Computed values

We ran SevenNet-0 (machine-learned potential) on tetragonal LaCuOSe [P4/nmm, #129] and found that its average volume per atom is 18.4 A^3/atom. When it is measured, the volume is 18.19 Å³/atom (diffraction). We ran BLYP on Al substituting for Zn (next to 1 S and 3 Se) in trigonal ordered ZnS0.5Se0.5 [P3m1, #156] (1 in 18) (remark: doubtful: it includes the strain energy of another functional's geometry) and found that its ΔE_sub is 0.39 eV. When a monoclinic Ru2CSi(100) slab [P2_1, #4] (13.2 Å film) is calculated with DFT (PBEsol), the DOS near E_F (about ±0.2 eV) is 0.470 states/eV per atom. We ran DFT (PBEsol) on an orthorhombic ordered Hf0.5Ti0.5O2(010) slab [P2_12_12, #18] (5.1 Å film) and found that its calculated bandgap is 3.01 eV. Measurements on Hf0.5Ti0.5O2 (orthorhombic, Pbcn) find an optical gap of 3.42 eV (film, annealed, indirect allowed transition, XPS Hf:Ti 0.38:0.62, optical absorption). We ran DFT (PBE) on the (11-20) surface of Au2Ge2Te5 [P-3m1] (4.2 Å film) and found that its surface formation energy is 0.20 J m⁻². When Zn6Te4SSe [P-4m2] is calculated with DFT (PBEsol), the directionally averaged hole effective mass (harmonic mean) is 0.198 m_e and the mixing enthalpy with respect to P-4m2 Zn6S5Se and P-4m2 Zn6Te5Se is 25.49 meV atom⁻¹. When an isolated sheet of Sb2SeTe2 is calculated with DFT (PBEsol) (remark: doubtful), the conduction band minimum below the vacuum level is 4.68 eV. We ran DFT (PBEsol) on CdHg2ZnS4 [Amm2] (remark: doubtful: the gap is so narrow that the bands may be inverted) and found that its directionally averaged hole effective mass (harmonic mean) is 0.109 m_e. When orthorhombic NaAgSc2TeSe3 [Pmmm, #47] is calculated with PET-MAD-S 1.6 (machine-learned potential), the average volume per atom is 22.9 A^3/atom. We ran DFT (PBEsol) on a neutral Sb-on-Al antisite (next to 4 Sb) in orthorhombic Ga3AlSb2As2 [Pmm2, #25] (32-atom cell) and found that its calculated E_LUMO − E_HOMO is 0.000 eV. When tetragonal CsTlIBr2 [P4/mmm, #123] is calculated with MACE-MPA-0 (machine-learned potential), the average volume per atom is 44.2 A^3/atom. When a neutral Sb-on-Te antisite in Sb2Se2Te [R3m] (under +2% of biaxial strain in the (0001) plane, 35-atom cell, from the pure elements) is calculated with DFT (LDA) (remark: doubtful: it includes the strain energy of another functional's geometry), the formation energy E_f is 0.64 eV. We ran DFT (PBE) on an orthorhombic Pb4SnSeTe4(100) slab [Imm2, #44] (9.1 Å film) and found that its conduction band minimum below the vacuum level is 3.84 eV. We ran DFT (PBE) on a neutral Si-on-Ge antisite (next to 1 Si and 3 Sn) in trigonal SnSi2Ge3 [P3m1, #156] (24-atom cell) and found that its DOS near E_F (about ±0.4 eV) is 0.061 states/eV per atom. We ran HSE06@PBE on a rhombohedral ordered Cd0.5Zn0.5S(11-20) slab [R3m, #160] (3.9 Å film) and found that its calculated bandgap is 3.44 eV. When orthorhombic Mg2SnZnO4 [Cmmm, #65] is calculated with DFT (r2SCAN), the E_f is -1.89 eV/atom.